First-principles data

* 3C-SiC in F-43m: rev-vdW-DF2 elastic stiffness c33 385 GPa, elastic stiffness c44 243 GPa, elastic stiffness c66 243 GPa [observed: C44 236 GPa]
* cubic barium difluoride in No. 225: optB88-vdW bulk elastic modulus 60 GPa [observed: bulk modulus 58.4 GPa (single crystal, 298 K, from single-crystal elastic constants)]
* Ba2Cu3O4Cl2 in No. 139: DFT-r2SCAN longitudinal sound velocity 4.44 km s⁻¹, vT 2.38 km s⁻¹, T_Debye 273 K
* EuZnGeS4 in No. 70: RPBE computed band gap 0.00 eV [observed: EuZnGeS4 (orthorhombic, Fdd2): band gap 2.26 eV (single crystal)]
* Tb4GaSbS9 in No. 41: optB88-vdW atomic volume 22.2 Å^3/atom [observed: volume 21.94 Å³/atom (293 K, diffraction)]
* Ni in Fm-3m: r2SCANh bulk elastic modulus 214 GPa [observed: bulk modulus 188 GPa (fcc, 0 K)]
* B2 HfRu in Pm-3m: revPBE+D3 magnetic moment 0.00 μ_B/atom
* Nb5Ga3 in No. 140: r2SCAN0 formation energy from the elements -0.52 eV per atom [observed: formation enthalpy -212 kJ/mol, or -0.275 eV per atom (give or take 0.018, by direct synthesis calorimetry)]